Computed values

- wurtzite ZnO in P63mc, +1.5% biaxial strain in the (0001) plane: PET-MAD-S 1.6 (machine-learned potential) frequency of the lowest Γ-point optical mode (negative values denote imaginary frequencies) 95.67 1/cm
- anatase HfO2 in I41/amd: DFT-HSE06 calculated energy band gap 6.05 eV [experiment: HfO2 (phase not stated): band gap 5.68 eV]
- scandium copper indium oxide ScCu3In2O6 in C2/m, no. 12, +1.2% biaxial strain in the (001) plane: DFT-PBEsol a-axis lattice constant 17.27 Å, length of lattice vector b 3.314 Å, cell parameter along the c axis 5.996 Å, ρ 5.722 g/cm³, mean NN distance 1.906 Å, minimum first-shell distance around Cu 1.815 Å
- TiVFe2 in P4/mmm, +2% biaxial strain in the (001) plane: DFT-PBEsol atomic volume 12.1 Å³/atom
- gallium aluminum phosphide GaAlP2 in P-4m2, no. 115: PBE+D3(BJ) atomic volume 20.2 Å³/atom
- wurtzite InP in P6_3mc, no. 186: r2SCAN+D3(BJ) VRH shear modulus G 34.23 GPa, Hill-averaged Young's modulus 88.54 GPa, elastic stiffness c11 120.8 GPa, elastic stiffness c12 52.57 GPa, elastic stiffness c13 38.79 GPa [experiment: InP (F-43m): shear modulus 34.3 GPa (isotropic average of measured elastic constants); InP (zincblende, F-43m): Young's modulus 93.8 GPa (isotropic polycrystal average)]
- intermetallic CoCuAl2 in Pmc2_1, no. 26: DFT-r2SCAN (remark: doubtful: it includes the strain energy of another functional's geometry) heat of formation -0.29 eV atom⁻¹
- strontium nickel oxide Sr3Ni2O5 in Immm, no. 71: PBE+U net spin moment 0.20 μB per atom
- Al8Co4NiPt2Ti in Imm2, no. 44, +2% biaxial strain in the (001) plane: DFT-PBE atomic volume 13.4 Å³/atom
- SnO2 in P63mc, +4.5% biaxial strain in the (0001) plane: PBE+D3 atomic volume 13.2 Å³/atom [experiment: unstrained SnO2 (P42/mnm): volume 11.92 Å³/atom (diffraction)]
- Ag3As2Ca3P in P-6, no. 174, +2.4% biaxial strain in the (0001) plane, other dimensions held: DFT-PBEsol mean NN distance 2.805 Å, minimum first-shell distance around Ca 2.978 Å, longest Ca bond length in the first coordination shell 3.797 Å
- indium aluminum antimonide InAlSb2 in Pmm2, no. 25: RPBE heat of formation 0.09 eV atom⁻¹
- NbWMo2 in Fm-3m: PET-MAD-S 1.6 (machine-learned potential) longitudinal sound velocity v_l (polycrystalline) 5.090 km/s, transverse sound velocity v_t of the polycrystalline aggregate 2.833 km/s, Debye temperature Θ_D from the average sound velocity 370.6 K
- calcium hafnium nitride Ca4HfN4 in P-1, no. 2, +2% biaxial strain in the (100) plane: DFT-PBEsol conduction-band effective mass 0.38 mₑ
- barium ruthenium tantalum oxide Ba2RuTaO6 in P4/mmm, no. 123: DFT (LDA) heat of formation -3.06 eV atom⁻¹
- SSeW, two-dimensional crystal, +0.75% biaxial strain in its plane: MACE-MPA-0 (machine-learned potential) strain energy E_s 1.479 meV/atom, mean in-plane 2D stress (positive = tensile) 1.019 N/m
- ruthenium platinum nickel germanide Ru3PtNi3Ge4 in P3m1, no. 156: MACE-MPA-0 (machine-learned potential) heat of formation -0.16 eV atom⁻¹
- B2 CoFe in Pm-3m, -3.6% biaxial strain in the (001) plane, other dimensions held: DFT-PBEsol density of states within about 0.2 eV of the Fermi energy 0.806 states/eV per atom, mean Fermi velocity ⟨v_F⟩ 3.494 10⁵ m/s, spin polarisation near the Fermi level -64.71 %, maximum site-projected spin moment 2.567 Bohr magnetons, strain energy E_s 45.51 meV/atom, half-trace of the in-plane stress tensor (compression negative) -19.69 GPa [experiment: unstrained CoFe (ordered CsCl type, Pm-3m): ordered moment 3.05 μB (for Fe, approximate)]
- molybdenum telluride MoTe2, two-dimensional crystal: PBE+SOC hole effective mass (harmonic mean over directions) 0.637 mₑ
- intermetallic Ag2Cu2Al in R3m, no. 160, +1.2% uniaxial strain along [0001]: BLYP atomic volume 16.2 Å³/atom
- HfO4Si in P-6m2, no. 187, -2% biaxial strain in the (10-10) plane: SevenNet-0 (machine-learned potential) atomic volume 23.0 Å³/atom [experiment: unstrained HfO4Si (I41/amd): volume 10.73 Å³/atom (diffraction)]
- palladium nickel silicide Pd2NiSi6 in P-3m1, no. 164: PET-OMat-S (machine-learned potential) (remark: doubtful: it relaxed to a cell whose proportions differ from the given one's by over 8%) frequency of the lowest Γ-point optical mode (negative values denote imaginary frequencies) 41.63 1/cm
- GeO4Sn in Cmmm, no. 65, -1.5% uniaxial strain along [010]: DFT (LDA) frequency of the lowest Γ-point optical mode (negative values denote imaginary frequencies) 116.8 1/cm
- nickel silicide NiSi2 in Fm-3m, no. 225, at 3 GPa: DFT-PBE density of states within about 0.2 eV of the Fermi energy 0.294 states/eV per atom, mean Fermi velocity ⟨v_F⟩ 6.798 10⁵ m/s